Calculated properties

Al4TeSe2S (Pm, monoclinic) was studied in M06, where its computed band gap equals 2.62 eV.
Within r2SCAN meta-GGA, ZnPb2SnTe4 (P2/m, monoclinic) is found to have a computed band gap of 0.00 eV.
Sc2ZnAl3 (R-3m, rhombohedral) was studied in HSE03+SOC, where its computed band gap equals 0.00 eV.
GaAlO3 (R-3, rhombohedral) was studied in B1WC, where its computed band gap equals 5.72 eV. Measurements on GaAlO3 (alloy, R-3c) find a band gap of 6.45 eV (film, XPS energy-loss onset).
Within HSE06 hybrid DFT, LiYSe2 (P-3m1, trigonal) is found to have a computed band gap of 2.39 eV.
Within HSE06 hybrid DFT, LiNbO3-type ZnTiO3 (R3c, rhombohedral) (uniaxial [1-100] strain of +0.8%) is found to have a computed band gap of 4.54 eV. Experiment gives unstrained ZnTiO3 (R-3) a band gap of 3.1 eV.
Within HISS, SnSi6C (Pm) (-2.25% biaxial strain in the (100) plane) is found to have a computed band gap of 0.00 eV.
ordered ScAl0.25Ga0.75 (Cm, monoclinic) was studied in HSE06 hybrid DFT, where its computed band gap equals 0.00 eV.
Within DD-PBE0, CaCl4 (P-1, triclinic) (in the unit cell of SrCl4) is found to have a computed band gap of 5.38 eV.
AsPS3 (Pc) was studied in HISS+SOC, where its computed band gap equals 3.32 eV.
Pb3SnSeTe3 (P4/mmm, tetragonal) (+2% (001) biaxial strain) was studied in HISS+SOC, where its computed band gap equals 0.38 eV.
Y2Se3 (P21/m) was studied in DFT-LDA, where its computed band gap equals 1.21 eV.
InAsO4 (I41/amd) was studied in HSE06 hybrid DFT, where its computed band gap equals 3.85 eV.
La2Ni2GaAs (P-6m2, hexagonal) was studied in r2SCAN meta-GGA, where its computed band gap equals 0.00 eV.
IrPt2Sn (P4/mmm) was studied in DFT-LDA, where its computed band gap equals 0.00 eV.
Within HISS, TiCuZn (P4mm, tetragonal) is found to have a computed band gap of 0.00 eV.
Within DD-r2SCANH, LaLuV2O8 (I-4m2) (+1% biaxial strain in the (001) plane) is found to have a computed band gap of 5.59 eV.
Within HISS, K2CuF2Br2 (C2/m) is found to have a computed band gap of 3.39 eV.
Within HSE06 hybrid DFT, SrMgCu (P4/nmm) is found to have a computed band gap of 0.00 eV.
stannite Cu2HgSiTe4 (uniaxial [100] strain of -0.8%) was studied in PBEsol+D3 (remark: doubtful: the gap is so narrow that the bands may be crossed or inverted), where its computed band gap equals 0.03 eV.
Within rVV10, patronite VS4 (C2/c, monoclinic) is found to have a computed band gap of 0.83 eV. Experimentally, it has a band gap of 1.0 eV (approximate).
LiZn2GaS4 (I-42m, tetragonal) (at 5 GPa) was studied in r2SCAN0, where its computed band gap equals 5.14 eV.
In2Ga3P2Bi3 (R3m, rhombohedral) was studied in HISS+SOC, where its computed band gap equals 0.00 eV.
Within HSE06+D3(BJ), ordered In1.5Ga0.5Te5 (Cm, monoclinic) is found to have a computed band gap of 1.25 eV.
Ta5Cu (P4/mmm) was studied in HSE06 hybrid DFT, where its computed band gap equals 0.00 eV.
CaS3 (Aea2) was studied in DD-RSH-CAM, where its computed band gap equals 2.44 eV.
YSc3O8 (Cm, monoclinic) ((010)-plane biaxial strain: +1.6%, cell clamped out of plane) was studied in WC, where its computed band gap equals 3.26 eV.
Within optB88-vdW, Rh2CuAl3 (P3m1, trigonal) is found to have a computed band gap of 0.00 eV.
GaAlB2P4 (Amm2, orthorhombic) (in the unit cell of GaAlB2As4) was studied in HSE06 hybrid DFT, where its computed band gap equals 1.70 eV.
Within SCAN, CoSb2 (I4/mcm, tetragonal) is found to have a computed band gap of 0.00 eV. Experiment gives CoSb2 (P21/c) a band gap of 0.17 eV (thermal gap).
WNi4 (I4/mmm, tetragonal) was studied in r2SCAN meta-GGA, where its computed band gap equals 0.00 eV.
Li2MgZnSb2 (P-4m2, tetragonal) was studied in DFT (PBEsol), where its computed band gap equals 0.84 eV.